| Formula | Space group | Case | Method | Calculated smallest direct gap [eV] | expt. |
|---|---|---|---|---|---|
| LaYO3 | No. 156 | -0.75% uniaxial strain parallel to [0001] | DFT-HSE06 | 5.926 | - |
| MgSnN2 | No. 122 | - | PW91 | 1.015 | MgSnN2 (alloy, Fm-3m): band gap 2.3 eV |
| Cu3TaSe2Te2 | No. 35 | - | HSE03 | 2.209 | - |
| wurtzite AlSb | P63mc | - | HSE06@PBE | 1.638 | AlSb (phase not stated): smallest direct gap 2.3 eV (0 K, at zone centre) |
| Mg2TiSiO6 | No. 146 | +2.4% uniaxial strain parallel to [11-20] | DFT-PBE | 3.456 | - |
| CsRbFCl | No. 99 | uniaxially strained by +1.5% along [110], zero transverse strain | vdW-DF-cx | 5.018 | - |
| BeBrCl | No. 55 | - | HSE06@PBE | 7.152 | - |
| InAl3B2N6 | No. 8 | constrained to the GaAl3B2N6 lattice | PBE0@PBE | 3.306 | - |
| SnSi5C6 | Cm | -3.6% biaxial strain in the (001) plane | DFT-HSE06 | 3.445 | - |
| MgCdO2 | No. 156 | - | HSEsol | 2.154 | - |
| γ-LiAlO2 | - | under biaxial strain of -0.5% in the (001) plane | DFT-PBEsol | 4.660 | - |
| ScInN2 | No. 156 | under biaxial strain of +1.5% in the (0001) plane | GW (G0W0 from PBE) | 2.057 | - |